Simulation summary

With PBE, we obtain for InGaAl2Sb4 (Cm) a V/N of 32 Å³ per atom. Calculations on orthorhombic Au4PbGeP4 (Amm2, No. 38) with PBE yield a V/N of 21 Å³ per atom. In experiments on unstrained CuS (P63/mmc), the volume is 17.01 Å³/atom (diffraction). Calculations on CuS (P42/mmc) (-0.8% uniaxial strain along [100]) with MACE-MPA-0 (machine-learned potential) yield a V/N of 18 Å³ per atom. Experiment gives Nb3Au (Pm-3n) a volume of 17.56 Å³/atom (diffraction). With r2SCAN, we obtain for Nb3Au (Pm-3n) a V/N of 18 Å³ per atom. Calculations on rhombohedral In3Al4P3As4 (R3m, No. 160) with r2SCAN yield a V/N of 24 Å³ per atom. When unstrained MnSb (P63/mmc) is measured, the volume is 21.26 Å³/atom (diffraction). With SevenNet-0 (machine-learned potential), we obtain for hexagonal MnSb (+2% biaxial strain parallel to (0001)) a V/N of 21 Å³ per atom. With PET-OMat-S (machine-learned potential), we obtain for Cu2NiAl (F-43m) a V/N of 12 Å³ per atom. Calculations on Na2TaNbO6 (Cm) with MACE-MPA-0 (machine-learned potential) yield a V/N of 13 Å³ per atom. As measured, unstrained AgF (Fm-3m) has a volume of 14.89 Å³/atom (diffraction). With LDA, we obtain for rock-salt AgF (+1.2% [001] uniaxial strain) a V/N of 14 Å³ per atom. With rVV10, we obtain for hexagonal TiSTe (P-6m2, No. 187) a V/N of 23 Å³ per atom. As measured, unstrained K2NaAlF6 (Fm-3m) has a volume of 13.36 Å³/atom (diffraction). Calculations on K2NaAlF6 (Fm-3m) (-2.25% biaxial strain in the (111) plane) with PBEsol yield a V/N of 13 Å³ per atom. Calculations on rhombohedral ordered Sn0.125Si0.875 (R3, No. 146) with LDA yield a V/N of 19 Å³ per atom. Calculations on Co3PbC (Pm-3m) with PBEsol yield a V/N of 11 Å³ per atom. With MACE-MPA-0 (machine-learned potential), we obtain for CaPtBi (P-6m2) (at 2 GPa) a V/N of 24 Å³ per atom. With LDA, we obtain for monoclinic niobium tungsten molybdenum silicide NbW2MoSi8 (P2/m, No. 10) (+0.5% biaxial strain parallel to (010)) a V/N of 14 Å³ per atom. With PBE, we obtain for trigonal molybdenum zirconium chromium nitride MoZrCrN3 (P3m1, No. 156) (remark: not the ground state) a V/N of 10 Å³ per atom. Experiment gives unstrained Se (P3221) a volume of 27.10 Å³/atom (diffraction). Calculations on trigonal Se (P3221, No. 154) (+1% biaxial strain parallel to (0001)) with PBE+D3 yield a V/N of 26 Å³ per atom. With MACE-MPA-0 (machine-learned potential), we obtain for tetragonal intermetallic Fe2Pd (I4/mmm, No. 139) a V/N of 13 Å³ per atom. When unstrained InTe (Fm-3m) is measured, the volume is 29.22 Å³/atom (diffraction). Calculations on hexagonal indium telluride InTe (P63/mmc, No. 194) (-1.2% biaxial strain parallel to (0001)) with PBE+D3(BJ) yield a V/N of 35 Å³ per atom. Calculations on orthorhombic calcium bismuth tantalum oxide Ca2BiTaO6 (Pmm2, No. 25) with rVV10 yield a V/N of 17 Å³ per atom. With PBE, we obtain for La2CdS4 (I-42d) a V/N of 24 Å³ per atom. Measurements on unstrained Bi2Te3 (R-3m) find a volume of 33.87 Å³/atom (diffraction). With PET-OMat-S+D3(BJ) (machine-learned potential), we obtain for rhombohedral bismuth telluride Bi2Te3 (R-3m, No. 166) (-1.5% biaxial strain parallel to (0001)) a V/N of 33 Å³ per atom. Experiment gives LaAlO3 (Pm-3m) at ambient pressure a volume of 11.08 Å³/atom (diffraction). Calculations on cubic LaAlO3 (P = 6 GPa) with PBE+D4+SOC yield a V/N of 11 Å³ per atom. With PBE+U, we obtain for orthorhombic SrVOF4 (Fdd2, No. 43) a V/N of 14 Å³ per atom.